First-principles data

At the SevenNet-l3i5 (machine-learned potential) level, Ag2 Ba1 Ca1 F2 Se1 Te1 in No. 44 shows a volume of 23 A^3/atom.
According to HSE06, the (100) ordered Rb0.5Li0.5Cl surface in No. 129 (film 9.4 angstroms in thickness) has an electron affinity (EA) of 1.3 eV.
At the HSE06 level, the (100) surface of Nb6PtGa in I4/mmm (4.8 Å film) shows an average DOS within approximately ±0.2 eV of the Fermi level of 0.717 states/eV per atom.
According to r2SCAN, the point defect Se(O) in delafossite LaCuO2 (substitution level 1/16) has a unit cell dimension a of 3.888 Å, a cell parameter along the c axis of 17.22 Å, a mean dopant–nearest-neighbour distance of 2.085 Å and a change in cell volume per atom of 3.853 %.
According to HSE06, the point defect Cu(Co) in melilite Sr2CoGe2O7 (substitution level 1/4) has a calculated widest band gap in the vicinity of the Fermi level of 1.829 eV, a calculated HOMO-LUMO gap of 0.990 eV, a net magnetic moment of the simulation cell (spin only) of 10 μB and a maximum local spin moment of 2.660 μB.
At the r2SCAN level, the point defect Se(As) (next to 4 In) in ordered In0.75Al0.25P0.5As0.5 in No. 156 (substitution level 1/8) shows a unit cell dimension a of 4.168 Å, a cell parameter along the c axis of 13.75 Å, a mean dopant-site bond length (CN = 4) of 2.724 Å and a change in cell volume per atom of 0.836 %.
According to HSE06, the neutral point defect V(Ca) (14-fold site) in Ca9 O2 Sn3 in No. 164 (28-atom host supercell, chemical potentials taken from the elemental phases) (remark: doubtful: it includes the strain energy of another functional's geometry) has a formation enthalpy of 1.8 eV.
According to PBEsol, Ag3 Ba2 Bi4 Pd1 in No. 115 has a formation enthalpy of -0.5 eV per atom.
At the PBEsol+DMFT level, the point defect Zr(Ta) (next to 12 Mn, 3 Ta and 1 Ti) in Mn8 Ta3 Ti1 in No. 156 (substitution level 1/9) shows a largest long-lived d-shell local moment in the paramagnetic state of 0.657 μB and a largest instantaneous d-electron local moment of 2.104 μB.
At the r2SCAN level, CdZn4Se2Te3 in Cm shows a formation enthalpy of -0.7 eV per atom.
At the WC level, the (110) Mo1 V1 surface in No. 221 (film 12.9 angstroms in thickness) (remark: doubtful: it includes the strain energy of another functional's geometry) shows a specific surface energy of 2.9 J/m^2.
According to MACE-MPA-0 (machine-learned potential), Co1 Ir2 Pt1 in No. 160 (remark: without LO-TO splitting) has a highest phonon wavenumber at q = 0 (without LO–TO splitting) of 227 cm⁻¹.
At the PBEsol level, the point defect Fe(Pd) (site 2 of 3) in Pd3 Rh1 Te6 in No. 146 (substitution level 1/12) shows a spin polarization around the Fermi energy of -6.74 %, a net magnetic moment of the simulation cell (spin only) of 1.473 μB and a maximum local spin moment of 1.592 μB.
At the rVV10 level, As1 Pt4 S6 Se5 Zr2 in No. 8 (near pair) shows an average DOS within approximately ±0.4 eV of the Fermi level of 0.221 states/eV per atom.
According to LDA, the (11-20) surface of Hg3Zn2Te5 in R3m (9.0 Å film) has a calculated minimum direct band gap of 0.885 eV.
Experimentally, Au3 Rb1 Se2 (P-3m1) has a = 6.112, c = 5.224 Å (diffraction). At the HSE06 level, Au3 Rb1 Se2 in No. 164 (remark: doubtful: two programs disagree under PBEsol) shows a ⟨dNN⟩ of 2.677 Å and a unit cell dimension a of 6.253 Å.